PET-OMAD-S (machine-learned potential) gives V4Cu2CN (space group P-3m1) a cell volume per atom of 11.0 Å3/atom. HSE06 gives KYS2 (space group R-3m) ((11-20)-plane biaxial strain: -1%) a cell volume per atom of 25.5 Å3/atom. Experimentally, unstrained KYS2 (R-3m) has a volume of 25.54 Å³/atom (293 K, diffraction). MACE-MPA-0 (machine-learned potential) predicts that CdZnS2 (space group R3m) ([0001] axis strained uniaxially by -1.6%) has a cell volume per atom of 23.0 Å3/atom. MS1 predicts that SrMgGa4 (space group P6/mmm) has a cell volume per atom of 21.5 Å3/atom. MACE-MPA-0 (machine-learned potential) predicts that Ba4BiAsO8 (space group Cmmm) has a cell volume per atom of 17.5 Å3/atom. PBEsol predicts that CaLaCoCu (space group Amm2) has a cell volume per atom of 21.6 Å3/atom. HSE06 gives Hf3Au6Zn2Ga (space group Immm) a cell volume per atom of 17.7 Å3/atom. MACE-MPA-0 (machine-learned potential) predicts that Sr2CdO3 (space group I4/mmm) (at a pressure of 8 GPa) has a cell volume per atom of 15.1 Å3/atom. PET-OMat-S (machine-learned potential) predicts that HfPdCuGe2 (space group I-4m2) has a cell volume per atom of 16.3 Å3/atom. r²SCAN predicts that TiSi2C3 (space group P3m1) has a cell volume per atom of 11.2 Å3/atom. LDA predicts that Sc2ZrCu3 (space group P4/mmm) has a cell volume per atom of 16.1 Å3/atom. LDA gives ScAlN2 (space group R3m) a cell volume per atom of 12.0 Å3/atom. LDA predicts that In3GaAs4 (space group P-4m2) has a cell volume per atom of 26.3 Å3/atom. OFR2 predicts that YNiZn4 (space group P-6m2) has a cell volume per atom of 15.5 Å3/atom. PBEsol predicts that Ag2SiS3 (space group Imm2) (remark: doubtful: it relaxed to a cell whose proportions differ from the given one's by over 8%) has a cell volume per atom of 20.4 Å3/atom. r²SCAN gives SnGeSi6 (space group Pmm2) (at 2 GPa) a cell volume per atom of 21.6 Å3/atom. LDA gives CuPbBi (space group F-43m) (at a pressure of 3 GPa) a cell volume per atom of 23.2 Å3/atom. SCAN gives WRhCu2 (space group P4/mmm) a cell volume per atom of 13.0 Å3/atom. r²SCAN+D3(BJ)+SOC gives Nb2CSe2 (space group R-3m) a cell volume per atom of 17.3 Å3/atom. PET-OMAD-S (machine-learned potential) predicts that CuNi2Al3 (space group P4/mmm) has a cell volume per atom of 12.1 Å3/atom. PBEsol predicts that Co2Al5 (space group C2/m) has a cell volume per atom of 13.0 Å3/atom. Experimentally, Co2Al5 (P63/mmc) has a volume of 13.67 Å³/atom (diffraction). r²SCAN predicts that MgZnO2 (space group I41/amd) (-0.8% uniaxial strain along [001]) has a cell volume per atom of 9.5 Å3/atom. N12 gives CuAuIn2Te4 (space group I-4) a cell volume per atom of 31.4 Å3/atom. rSCAN gives Ir2ZnAl (space group Fm-3m) a cell volume per atom of 13.5 Å3/atom.